Calculated properties

At the r²SCAN level, cubic strontium titanate (Pm3̄m) shows a G of 122 GPa, an elastic modulus of 302 GPa, a Poisson's ratio of 0.23, a mass per unit volume of 5.11 g/cm3, a bulk modulus −V(∂P/∂V) of 190 GPa and a universal anisotropy factor AU of 0.00. As measured, SrTiO3 (Pm-3m) has a shear modulus of 117 GPa (perovskite, isotropic aggregate value), a Young's modulus of 285 GPa, a Poisson's ratio of 0.24, a density of 5.123 g/cm³ (298 K) and a bulk modulus of 183 GPa (cubic, polycrystal, 293 K).
At the r²SCAN level, Ir1 S6 Ti3 (R3̄) shows a G of 65.9 GPa, an elastic modulus of 161 GPa, a Poisson's ratio of 0.22, a mass per unit volume of 5.12 g/cm3, a bulk modulus −V(∂P/∂V) of 95.8 GPa and a universal anisotropy factor AU of 0.06.
According to r²SCAN, Al1 Cr3 Mn2 S8 (R3̄m) has a G of 38.5 GPa, an elastic modulus of 101 GPa, a Poisson's ratio of 0.31, a mass per unit volume of 3.53 g/cm3, a bulk modulus −V(∂P/∂V) of 89.0 GPa and a universal anisotropy factor AU of 0.38.
At the r2SCAN+rVV10 level, InPS4 (P21/c) shows a G of 9.7 GPa, an elastic modulus of 24.1 GPa, a Poisson's ratio of 0.25, a mass per unit volume of 3.12 g/cm3, a bulk modulus −V(∂P/∂V) of 15.7 GPa and a universal anisotropy factor AU of 2.2. When InPS4 (tetragonal, I-4) is measured, the density is 3.16 g/cm³.
At the r²SCAN level, Ge2 Ir2 Ta1 (Pnnm) shows a G of 121 GPa, an elastic modulus of 309 GPa, a Poisson's ratio of 0.27, a mass per unit volume of 15.1 g/cm3, a bulk modulus −V(∂P/∂V) of 224 GPa and a universal anisotropy factor AU of 0.11.
According to r²SCAN, Ag2 Ba4 Rh1 (C2/m) has a G of 9.3 GPa, an elastic modulus of 24.3 GPa, a Poisson's ratio of 0.30, a mass per unit volume of 5.31 g/cm3, a bulk modulus −V(∂P/∂V) of 18.4 GPa and a universal anisotropy factor AU of 1.1.
At the r²SCAN level, B32 NaIn shows a G of 17.4 GPa, an elastic modulus of 43.3 GPa, a Poisson's ratio of 0.24, a mass per unit volume of 4.66 g/cm3, a bulk modulus −V(∂P/∂V) of 28.1 GPa and a universal anisotropy factor AU of 1.1. Experiment gives NaIn (Fd-3m) a density of 4.7 g/cm³ (B32).
At the r²SCAN level, TbS (terbium monosulfide) (Fm3̄m) shows a G of 48.0 GPa, an elastic modulus of 125 GPa, a Poisson's ratio of 0.30, a mass per unit volume of 7.47 g/cm3, a bulk modulus −V(∂P/∂V) of 104 GPa and a universal anisotropy factor AU of 3.5. When it is measured, the density is 7.56 g/cm³ (NaCl type).
At the r²SCAN level, Cu3 Fe1 S8 (R3̄) shows a G of 57.0 GPa, an elastic modulus of 144 GPa, a Poisson's ratio of 0.26, a mass per unit volume of 4.55 g/cm3, a bulk modulus −V(∂P/∂V) of 102 GPa and a universal anisotropy factor AU of 0.03. Measurements on Cu3 Fe1 S8 (fukuchilite, pyrite group, Pa-3) find a density of 4.8 g/cm³ (calculated from X-ray cell).
At the r²SCAN level, Mn1 Mo1 Ta2 (Pmma) shows a G of 106 GPa, an elastic modulus of 277 GPa, a Poisson's ratio of 0.31, a mass per unit volume of 13.8 g/cm3, a bulk modulus −V(∂P/∂V) of 244 GPa and a universal anisotropy factor AU of 0.31.
At the r2SCAN+rVV10 level, TaPd2Te3 (P21/m) shows a G of 20.5 GPa, an elastic modulus of 52.0 GPa, a Poisson's ratio of 0.27, a mass per unit volume of 8.74 g/cm3, a bulk modulus −V(∂P/∂V) of 32.0 GPa and a universal anisotropy factor AU of 2.0.
According to r²SCAN, Al4 Ga1 Pd1 (I4₁/amd) has a G of 52.3 GPa, an elastic modulus of 134 GPa, a Poisson's ratio of 0.28, a mass per unit volume of 4.48 g/cm3, a bulk modulus −V(∂P/∂V) of 99.8 GPa and a universal anisotropy factor AU of 0.57.
At the r²SCAN level, C1 Co2 La2 Si1 (Immm) shows a G of 33.9 GPa, an elastic modulus of 91.3 GPa, a Poisson's ratio of 0.35, a mass per unit volume of 6.56 g/cm3, a bulk modulus −V(∂P/∂V) of 95.8 GPa and a universal anisotropy factor AU of 2.3.
At the r²SCAN level, B2 Co3 Lu1 (P6/mmm) shows a G of 144 GPa, an elastic modulus of 356 GPa, a Poisson's ratio of 0.23, a mass per unit volume of 9.89 g/cm3, a bulk modulus −V(∂P/∂V) of 221 GPa and a universal anisotropy factor AU of 0.10.
According to r2SCAN+U+rVV10, Cl8 Mn3 Na1 (C2/m) has a G of 10.8 GPa, an elastic modulus of 27.5 GPa, a Poisson's ratio of 0.27, a mass per unit volume of 2.83 g/cm3, a bulk modulus −V(∂P/∂V) of 18.0 GPa and a universal anisotropy factor AU of 3.0.
At the r2SCAN+rVV10 level, C11H11NOS2 (P-1) shows a G of 5.7 GPa, an elastic modulus of 14.9 GPa, a Poisson's ratio of 0.30, a mass per unit volume of 1.51 g/cm3, a bulk modulus −V(∂P/∂V) of 11.6 GPa and a universal anisotropy factor AU of 2.2.
At the r2SCAN+rVV10 level, Al2 As6 Ba5 (Pbam) shows a G of 27.8 GPa, an elastic modulus of 68.4 GPa, a Poisson's ratio of 0.23, a mass per unit volume of 4.95 g/cm3, a bulk modulus −V(∂P/∂V) of 41.9 GPa and a universal anisotropy factor AU of 0.15.
According to r²SCAN, ScPdAgGa (F-43m) has a G of 22.8 GPa, an elastic modulus of 64.3 GPa, a Poisson's ratio of 0.41, a mass per unit volume of 8.18 g/cm3, a bulk modulus −V(∂P/∂V) of 120 GPa and a universal anisotropy factor AU of 2.6.
According to r2SCAN+rVV10, C9H6FNO3S (P-1) has a G of 5.8 GPa, an elastic modulus of 15.2 GPa, a Poisson's ratio of 0.32, a mass per unit volume of 1.75 g/cm3, a bulk modulus −V(∂P/∂V) of 12.7 GPa and a universal anisotropy factor AU of 4.9.
According to r2SCAN+rVV10, As2 Sb1 Sn1 (Cm) has a G of 15.6 GPa, an elastic modulus of 42.7 GPa, a Poisson's ratio of 0.37, a mass per unit volume of 6.57 g/cm3, a bulk modulus −V(∂P/∂V) of 46.7 GPa and a universal anisotropy factor AU of 28.
At the r2SCAN+U level, As6 Fe7 O24 (P1̄) shows a G of 46.9 GPa, an elastic modulus of 122 GPa, a Poisson's ratio of 0.30, a mass per unit volume of 4.48 g/cm3, a bulk modulus −V(∂P/∂V) of 99.3 GPa and a universal anisotropy factor AU of 0.31.
According to r²SCAN, Co2 Zn1 Zr2 (Immm) has a G of 48.4 GPa, an elastic modulus of 130 GPa, a Poisson's ratio of 0.35, a mass per unit volume of 7.67 g/cm3, a bulk modulus −V(∂P/∂V) of 141 GPa and a universal anisotropy factor AU of 0.58.
According to r²SCAN, ordered Hf₀.₅Zr₀.₅ (Pmma) has a G of 51.5 GPa, an elastic modulus of 132 GPa, a Poisson's ratio of 0.29, a mass per unit volume of 9.77 g/cm3, a bulk modulus −V(∂P/∂V) of 103 GPa and a universal anisotropy factor AU of 0.04.
At the r²SCAN level, Ga1 Mg4 Sr5 (P4/mmm) shows a G of 14.9 GPa, an elastic modulus of 36.7 GPa, a Poisson's ratio of 0.23, a mass per unit volume of 2.86 g/cm3, a bulk modulus −V(∂P/∂V) of 22.8 GPa and a universal anisotropy factor AU of 1.6.
According to r²SCAN, Ca1 O7 P2 Zn1 (P2₁/c) has a G of 40.5 GPa, an elastic modulus of 103 GPa, a Poisson's ratio of 0.27, a mass per unit volume of 3.52 g/cm3, a bulk modulus −V(∂P/∂V) of 72.8 GPa and a universal anisotropy factor AU of 0.32.
At the r²SCAN level, Au2 Ca1 Sn1 (Fm3̄m) shows a G of 15.1 GPa, an elastic modulus of 42.4 GPa, a Poisson's ratio of 0.40, a mass per unit volume of 10.6 g/cm3, a bulk modulus −V(∂P/∂V) of 73.1 GPa and a universal anisotropy factor AU of 1.4.
According to r²SCAN, MgCoNiIn (F-43m) has a G of 63.0 GPa, an elastic modulus of 158 GPa, a Poisson's ratio of 0.26, a mass per unit volume of 7.31 g/cm3, a bulk modulus −V(∂P/∂V) of 108 GPa and a universal anisotropy factor AU of 1.2.
According to r²SCAN, La1 Pt1 Si1 (I4₁md) has a G of 39.3 GPa, an elastic modulus of 106 GPa, a Poisson's ratio of 0.35, a mass per unit volume of 9.02 g/cm3, a bulk modulus −V(∂P/∂V) of 114 GPa and a universal anisotropy factor AU of 0.09.
According to r2SCAN+rVV10, C17H11LaO11 (P-1) has a G of 11.7 GPa, an elastic modulus of 29.8 GPa, a Poisson's ratio of 0.27, a mass per unit volume of 2.23 g/cm3, a bulk modulus −V(∂P/∂V) of 16.3 GPa and a universal anisotropy factor AU of 8.6.
According to r²SCAN, Au2 La1 Sn1 (P6₃/mmc) has a G of 24.9 GPa, an elastic modulus of 68.1 GPa, a Poisson's ratio of 0.37, a mass per unit volume of 11.2 g/cm3, a bulk modulus −V(∂P/∂V) of 83.3 GPa and a universal anisotropy factor AU of 0.36.
According to r²SCAN, Ga1 Ge3 Mn4 (R3) has a G of 45.9 GPa, an elastic modulus of 115 GPa, a Poisson's ratio of 0.26, a mass per unit volume of 7.28 g/cm3, a bulk modulus −V(∂P/∂V) of 78.6 GPa and a universal anisotropy factor AU of 0.25.
At the r²SCAN level, Bi1 Ca1 La2 O6 (R3) shows a G of 42.4 GPa, an elastic modulus of 111 GPa, a Poisson's ratio of 0.31, a mass per unit volume of 6.46 g/cm3, a bulk modulus −V(∂P/∂V) of 86.8 GPa and a universal anisotropy factor AU of 0.43.